Cs1 Sc16 Te20 [P-6m2] / r²SCAN+rVV10 / formation energy -1.4 eV/atom
Nb5WBi2 [P4mm] / r²SCAN / volume 21 Å³/atom
N10 Si2 Ta2 Ti5 [R-3m] / r²SCAN (remark: the magnetic order is undecided) / largest atomic moment 0.12 μB / magnetisation 0.02 T / size of the spin polarisation at Fermi level 10 % / lead of parallel spins over the best other order 0.0 meV per magnetic atom
N39 Nd4 Ti26 (001) surface [C2/m] / r²SCAN / surface energy 1.1 J/m2
Li2 O4 Te1 [P2_1/c] / r²SCAN+rVV10 / volume 10 Å³/atom [experiment: Li2 O4 Te1 (P4122): volume 10.82 Å³/atom (diffraction)]
ordered Ba0.5Sr0.5PtO3 [P2_1/m] / r²SCAN / mean surface energy of the equilibrium shape 0.73 J/m² / share of the equilibrium shape on its main form of face 57 % / flatness of the equilibrium shape 1.08 / elongation of the equilibrium shape 3.07 / sphericity of the equilibrium shape 0.79 / formation energy of a 5 nm particle -1.620 eV per atom
In2 Pt1 Sc3 (10-12) surface [P-3m1] / r²SCAN / work function 4.1 eV
Ba2As7I [P213], (110) surface / r²SCAN / surface energy 0.2 J/m2
Ba1 O4 Pb3 (10-10) surface [P-62c], against: GaAs / HSE06, as a correction to r²SCAN+rVV10 (remark: the crystal distorts in a learned potential) / ionisation energy by HSE06 4.89 eV / electron affinity by HSE06 2.02 eV
B5 Ga18 Gd1 N24 [P1] / r²SCAN / shear modulus 108 GPa / Young's modulus 274 GPa
Mn1 Na2 Pt3 [R-3m] / r²SCAN / shear modulus 54 GPa / Young's modulus 138 GPa
Al1 As1 Co4 Mn2 [I4_1/amd] / r²SCAN / bulk modulus 204 GPa
Ti2CSb [R-3m] / r²SCAN / density 6.26 g/cm³ / energy above competing phases 54 meV/atom / cohesive energy 5.60 eV/atom / states at Fermi level 0.76 per eV per atom
Ti3WC3N [Pm-3m] / r²SCAN / shear modulus 224 GPa / Young's modulus 542 GPa
Ca1 O4 Sc2 [Pnma] / r²SCAN / formation energy -3.7 eV/atom
As1 Hf2 Pd1 Rh1 Sn1 (01-18) surface [R3m] / r²SCAN (remark: may be polar) / surface energy 1.8 J/m2
La6WO12 [R-3] / r²SCAN / volume 16 Å³/atom
Zr2SbSe6 [P-31m] / r²SCAN+rVV10 / volume 26 Å³/atom
Tl2OsO5 [P21/c] / r²SCAN / energy above competing phases 38 meV/atom
Fe1 O4 V1 [P-43m] / r²SCAN / shear modulus 45 GPa / Young's modulus 125 GPa
Nb1 Pd1 Si1 [Pnma] / r²SCAN+rVV10 / magnetic moment 0.0 μB/atom
Al1 Li1 Mg2 O8 V4 [C222] / r²SCAN+U / electron mass in the lightest direction 0.41 mₑ / electron mass in the heaviest direction 0.50 mₑ / electrons' distance to the next band at their edge 0.40 eV / electrons' least distance to the next band, among the states near their edge 0.30 eV / distance from the electrons' edge to the other spin's 0.11 eV / hole mass in the lightest direction 1.38 mₑ
Tl2ThBr6 [C2/c] / r²SCAN+rVV10 / density 6.51 g/cm³ / energy above competing phases -28 meV/atom / cohesive energy 3.74 eV/atom
Bi1 Pd1 [Cmc2_1] / r²SCAN / formation energy -0.3 eV/atom